1. RbMg4ScAs4 (space group P2/m), neutral V(Mg) (7-fold site), 30-atom simulation cell: PBEsol calculated largest spacing between adjacent energy levels near the Fermi level 0.412 eV, calculated energy separation between the highest filled and lowest empty states 0.000 eV
2. TaW, slab model of the (100) surface, thickness ≈ 11 Å, Nb substituted for the outermost Ta: PBE E_vac − EF 4.0 eV
3. AgCuAl2 (space group R3m): EAM (force field) bulk modulus B0 110 GPa
4. MoSeTe (space group P-3m1), isolated sheet, 1-layer slab: r2SCAN (remark: doubtful) VBM depth below vacuum 4.9 eV
5. MnPSe3 (space group R-3), isolated sheet, 2-layer stack: LDA (remark: not the ground state) E_vac − EF 5.0 eV
6. 4H-ZnS, neutral V(Zn) (site 2 of 2), 32-atom simulation cell: revPBE calculated largest spacing between adjacent energy levels near the Fermi level 2.662 eV, calculated energy separation between the highest filled and lowest empty states 0.000 eV; vs experiment: undoped ZnS (4H, P63mc): band gap = 3.85 eV
7. InBPSb (space group P3m1), (11-20) surface, 7.9 Å slab: HSE06@PBE conduction band minimum below the vacuum level 3.7 eV
8. ordered AlP0.6As0.4 (space group R3m), Sn(As) (site 1 of 2), substituted fraction x = 1/8: mBJ (remark: doubtful: the moment doesn't fit the electron count, so bands are partly filled on this k-mesh) calculated largest spacing between adjacent energy levels near the Fermi level 0.606 eV, calculated energy separation between the highest filled and lowest empty states 0.000 eV
9. ordered In0.5Al0.5N (space group Pmc21), (010) surface, 17.4 Å slab: PBE surface energy per unit area 1.4 J/m²
10. LiSbSe2 (space group R-3m), neutral V(Sb), 28-atom supercell, referenced to the pure elements: PET-OMAD-S (machine-learned potential) formation energy E_f 1.7 eV
11. SrCl2, slab model of the (010) surface, slab thickness of about 13 Å: HSE06 VBM depth below vacuum 8.5 eV
12. Ba2YNbO6 (space group Fm-3m): PBE heat of formation -3.1 eV per atom
13. Nb5S8 (space group C2/m): SevenNet-l3i5 (machine-learned potential) (remark: doubtful: it includes the strain energy of another functional's geometry) heat of formation -1.1 eV per atom
14. CdSnPAs (space group R3m), (11-20) surface, 4.2 Å slab: PBEsol conduction band minimum below the vacuum level 4.2 eV
15. Ge2AlSi13 (space group P1), intermediate pair: r2SCAN calculated largest spacing between adjacent energy levels near the Fermi level 0.500 eV, calculated energy separation between the highest filled and lowest empty states 0.000 eV
16. TaNbO5 (space group Pmn21), (100) surface, 3.8 Å film: LDA VBM depth below vacuum 7.0 eV
17. demicheleite-(I) (BiSI) (space group Pnma): HSE06@PBE calculated band gap 2.5 eV; vs experiment: band gap = 1.51 eV (powder, diffuse reflectance)
18. Cs2S3 (space group Cmc21), As(S) (7-fold site), doped with 16.7% arsenic: PBEsol cell length a 7.677 Å, b-axis lattice constant 11.26 Å, avg. dopant–NN distance 2.190 Å, per-atom volume change ΔV/V0 5.115 %
19. trigonal K2GeF6, (10-10) surface, 9.7 Å slab: RPBE conduction band minimum below the vacuum level 0.8 eV
20. HfSn2Se6 (space group C2/m), neutral Se(i), 27-atom supercell, referenced to the pure elements: optB86b-vdW (remark: doubtful: it includes the strain energy of another functional's geometry) formation energy E_f 1.1 eV
21. PbSi2CGe2 (space group Cm): PBEsol volume per atom 20 A^3/atom
22. ordered Sn0.25Ge0.75 (space group P3m1): r2SCAN N(E) within ~0.2 eV of EF 0.047 states/eV per atom
23. 2H-LaBr2 (space group P63/mmc), Sr(La), substituted fraction x = 1/8: optB88-vdW (remark: doubtful: it includes the strain energy of another functional's geometry) ΔE_sub -0.7 eV
24. TaSiC2 (space group P3m1), P(C) (site 4 of 6), substituted fraction x = 1/18: PBE ΔE_sub -0.4 eV